{"formula": "InZn2Mg3", "sg": "P4/mmm", "xc": "r2SCAN meta-GGA", "formation energy per atom [eV per atom]": -0.08}
{"formula": "HgMg5O6", "sg": "P-6m2", "xc": "SevenNet-0 (machine-learned potential)", "formation energy per atom [eV per atom]": -2.19}
{"formula": "Fe2YP2", "sg": "I4/mmm", "xc": "r2SCAN meta-GGA", "formation energy per atom [eV per atom]": -0.90}
{"formula": "D022 Pt3V", "sg": "I4/mmm", "xc": "r2SCAN+rVV10", "formation energy per atom [eV per atom]": -0.51, "experiment": "formation enthalpy -110 kJ/mol (direct synthesis calorimetry at 1473 K)"}
{"formula": "Ag3PdN", "sg": "Pm-3m", "xc": "DFT (PBEsol)", "formation energy per atom [eV per atom]": 0.49}
{"formula": "HfSnK2TeSe3", "sg": "Pm", "xc": "r2SCAN meta-GGA", "formation energy per atom [eV per atom]": -1.19}
{"formula": "VCu2MgTe4", "sg": "I-42m", "xc": "DFT (PBEsol)", "formation energy per atom [eV per atom]": -0.17}
{"formula": "Al4SeS5", "sg": "P1", "xc": "r2SCAN meta-GGA", "formation energy per atom [eV per atom]": -1.22}
{"formula": "Sc2MgO4", "sg": "Cmcm", "xc": "MACE-MPA-0 (machine-learned potential)", "formation energy per atom [eV per atom]": -3.34}
{"formula": "Cs2KLuCl6", "sg": "Fm-3m", "xc": "TPSS", "remark": "doubtful: the result may have an error that comes from the set-up or the analysis", "formation energy per atom [eV per atom]": -2.22}
{"formula": "SnCuAsTe", "sg": "R3m", "xc": "PET-OMAD-S (machine-learned potential)", "formation energy per atom [eV per atom]": -0.06}
{"formula": "CuAuBa2P2", "sg": "P-6m2", "xc": "PET-OMat-S (machine-learned potential)", "formation energy per atom [eV per atom]": -0.80}
{"formula": "Mg2GeSiAs4", "sg": "I-4", "xc": "DFT-LDA", "remark": "doubtful: it includes the strain energy of another functional's geometry", "formation energy per atom [eV per atom]": -0.27}
{"formula": "W2O2I7Br", "sg": "P1", "xc": "rVV10", "formation energy per atom [eV per atom]": -1.01}
{"formula": "Cu4PtSr", "sg": "P-6m2", "xc": "SCAN", "formation energy per atom [eV per atom]": -0.29}
{"formula": "MgLa2ZrO6", "sg": "R-3", "xc": "HSE06 hybrid DFT", "formation energy per atom [eV per atom]": -3.41}
{"formula": "BiTaTi2", "sg": "P4/mmm", "xc": "HSE06 hybrid DFT", "formation energy per atom [eV per atom]": -0.14}
{"formula": "PbGeSi2O8", "sg": "Immm", "xc": "WC", "formation energy per atom [eV per atom]": -1.80}
{"formula": "ScLaRb2S4", "sg": "P2/m", "xc": "mBEEF", "formation energy per atom [eV per atom]": -2.02}
{"formula": "Hg3Cd3S2Se4", "sg": "P3m1", "xc": "r2SCAN meta-GGA", "formation energy per atom [eV per atom]": -0.50}
{"formula": "Sn2Pb2SeSTe2", "sg": "P2/m", "xc": "r2SCAN meta-GGA", "formation energy per atom [eV per atom]": -0.44}
{"formula": "MgTiRhAl", "sg": "F-43m", "xc": "DFT (PBEsol)", "formation energy per atom [eV per atom]": -0.55}
{"formula": "Pd4Si3Ge", "sg": "Pm", "xc": "HSE06 hybrid DFT", "formation energy per atom [eV per atom]": -0.62}
{"formula": "LiBeP", "sg": "P-6m2", "xc": "DFT (PBEsol)", "formation energy per atom [eV per atom]": -0.48}
{"formula": "Au4AgBa2Sb3", "sg": "P-4m2", "xc": "PET-MAD-S 1.6 (machine-learned potential)", "formation energy per atom [eV per atom]": -0.64}
{"formula": "GaAlSe2", "sg": "Cm", "xc": "r2SCAN+rVV10", "remark": "doubtful: it includes the strain energy of another functional's geometry", "formation energy per atom [eV per atom]": -0.74}
{"formula": "CdLiN", "sg": "R3m", "xc": "r2SCAN meta-GGA", "formation energy per atom [eV per atom]": -0.25}
{"formula": "AlAgIrMg", "sg": "F-43m", "xc": "MS1", "formation energy per atom [eV per atom]": -0.44}
{"formula": "Mg4SrBa", "sg": "F-43m", "xc": "r2SCAN+D3(BJ)", "remark": "doubtful: it includes the strain energy of another functional's geometry", "formation energy per atom [eV per atom]": -0.09}
{"formula": "VNbC", "sg": "I-42d", "xc": "r2SCAN+SOC", "formation energy per atom [eV per atom]": -0.49}
{"formula": "HfTiCN", "sg": "Pmm2", "xc": "TM", "formation energy per atom [eV per atom]": -0.87}
{"formula": "Pd4Nb", "sg": "I4/m", "xc": "DFT-LDA", "remark": "doubtful: it includes the strain energy of another functional's geometry", "formation energy per atom [eV per atom]": -0.37}